Task: estimate the PBEsol result for the epsilon-iron monosilicide(001) surface (6.6 Å slab).
Answer: magnetic moment 0.33 μB/atom

Q: What does r²SCAN give for the (11-20) surface plane of rhombohedral sodium bismuth telluride (NaBiTe$_{2}$) (space group R-3m, no. 166) (9.0 Å slab)?
A: The calculated minimum direct band gap is 1.486 eV.

Task: estimate the PBEsol result for a (0001)-oriented film of gallia (Ga$_{2}$O$_{3}$) (≈9 Å thick, Ga → Sc substitution at the outermost Ga sites).
Answer: average nearest-neighbor distance ⟨d$_{NN}$⟩ 1.918 Å, geometric thickness (center to center of the outermost atoms) 7.752 Å and minimum distance d$_{min}$ from a substitution site to any atom in the rest of the slab 1.899 Å

Task: estimate the SevenNet-l3i5 (machine-learned potential) result for a cadmium substitutional on indium in hexagonal indium aluminum oxide (InAlO$_{2}$) (space group P6$_{3}$/mmc, no. 194) (1 out of 8).
Answer: substitutional energy -0.08 eV

When ZrTiO4 (orthorhombic alpha-PbO2 type, disordered, Pbcn) is measured, the formation enthalpy is -3.481 eV/atom (powder, 298 K, oxide-melt solution calorimetry with tabulated oxide enthalpies).
Task: estimate the r²SCAN result for monoclinic zirconium titanate (ZrTiO$_{4}$) (space group P2$_{1}$, no. 4).
Answer: formation energy -3.53 eV atom⁻¹

Q: What does revPBE+D3(BJ) give for the (111) surface of alpha-Sn (space group Fd-3m) (7.5 Å film, hydrogen-capped)?
A: The E$_{vac}$ − E$_{CBM}$ is 4.24 eV.

Task: estimate the PBE result for the (110) surface plane of cubic elemental tantalum (Ta) (space group Im-3m, no. 229) (7.0 Å slab).
Answer: average nearest-neighbor distance ⟨d$_{NN}$⟩ 2.812 Å, film thickness measured between the outermost atomic centers 4.538 Å and minimum interatomic distance 2.812 Å

Q: What does PBEsol give for a neutral vacant cadmium site (site 1 of 2) in tetragonal CaHfCd$_{6}$ intermetallic (space group P4/mmm, no. 123) (pure-element reservoirs, 32-atom supercell)?
A: The ΔE$_{f}$ is 1.33 eV.

Experiment gives undoped WO3 (P21/c) a band gap of 2.7 eV.
Q: What does PBEsol give for a neutral vacant tungsten site in tetragonal tungstic oxide (WO$_{3}$) (space group P4/mmm, no. 123) (-0.5% biaxial strain in the (001) plane, 32-atom supercell)?
A: The calculated max. energy gap near E$_{F}$ is 0.410 eV and the calculated HOMO-LUMO energy gap ΔE$_{HL}$ is 0.000 eV.

Q: What does PET-OMat-S (machine-learned potential) give for trigonal indium aluminum gallium nitride (In$_{3}$Al$_{5}$GaN$_{9}$) (space group P31m, no. 157) (middle dopant–dopant configuration)?
A: The pair interaction energy (negative = attractive) is 0.004 eV.

Q: What does PBE give for orthorhombic caesium tetrabromozincate (Cs$_{2}$ZnBr$_{4}$) (space group Pnma, no. 62)?
A: The formation energy is -1.57 eV atom⁻¹.

Q: What does PBE give for rhombohedral SnPbSSe (space group R3m, no. 160)?
A: The lattice parameter a is 4.258 Å, the lattice parameter c is 20.99 Å, the mass per unit volume is 6.605 g/cm³, the average nearest-neighbor distance ⟨d$_{NN}$⟩ is 2.947 Å and the minimum interatomic distance is 2.934 Å.

Q: What does PBEsol give for neutral cobalt on the molybdenum site in orthorhombic TaMoCo$_{3}$Ni$_{3}$ intermetallic (space group Amm2, no. 38) (pure-element reservoirs, 32-atom supercell)?
A: The ΔE$_{f}$ is 1.11 eV.

Task: estimate the WC result for the (11-20) surface plane of trigonal indium aluminum arsenide (InAl$_{2}$As$_{3}$) (space group P3m1, no. 156) (8.2 Å slab).
Answer: calculated minimum direct band gap 1.423 eV

Q: What does PBE give for the (010) surface of BiSb3S2Te4 (space group Cm) (6.3 Å film)?
A: The calculated E$_{gap}$ is 0.22 eV.

Task: estimate the PBE result for monoclinic lanthanum iron iridium arsenide (LaFe$_{2}$Ir$_{2}$As$_{12}$) (space group C2/m, no. 12).
Answer: V/N 18.1 Å^3/atom

Task: estimate the PBEsol result for the rhombohedral NbTaCN(11-20) surface (space group R-3m, no. 166) (7.8 Å slab).
Answer: DOS within ~0.2 eV of E$_{F}$ 0.426 states/eV per atom

In experiments on TiO2 (P42/mnm), the ionisation energy is 8 eV ((110) face).
Q: What does PBEsol give for the (100) surface of rutile TiO2 (space group P42/mnm) (11.5 Å film)?
A: The ionization energy is 7.65 eV.

Q: What does PBEsol give for a neutral Ge vacancy in GeSi3C3Sn (space group P3m1) (under -1.5% of biaxial strain in the (0001) plane (on the ordered crystal's own axes), 32-atom cell, from the pure elements)?
A: The ΔE$_{f}$ is -2.30 eV.

Task: estimate the PET-OMAD-S (machine-learned potential) result for GeScInSe4 (space group I-4m2).
Answer: V/N 23.5 Å^3/atom

Task: estimate the HSE06@PBE result for a nanosheet of hafnium tin sulfide (Hf$_{2}$SnS$_{6}$).
Answer: calculated max. energy gap near E$_{F}$ 2.053 eV and calculated HOMO-LUMO energy gap ΔE$_{HL}$ 2.053 eV

Q: What does SCAN give for a neutral vacant zirconium site in orthorhombic hafnium zirconium titanium nitride (HfZrTiN$_{3}$) (space group Imm2, no. 44) (30-site supercell)?
A: The DOS within ~0.4 eV of E$_{F}$ is 0.297 states/eV per atom.

Task: estimate the PBEsol result for the (11-20) surface of Tl2VCS (space group P-6m2) (6.9 Å film).
Answer: surface formation energy 0.30 J m-2

Task: estimate the PBEsol result for orthorhombic GaInNAs (space group Pmm2, no. 25) (at a (100) biaxial strain of -2%, indices referred to the ordered structure's axes).
Answer: DOS within ~0.4 eV of E$_{F}$ 0.174 states/eV per atom